C6H12MnO14P2 (P-1): calculated and measured properties

### Volume
| source | value | notes |
|---|---|---|
| expt. | 9.82 Å³/atom | diffraction |
| r2SCAN+U+rVV10 | 9.25 Å³/atom | calculated |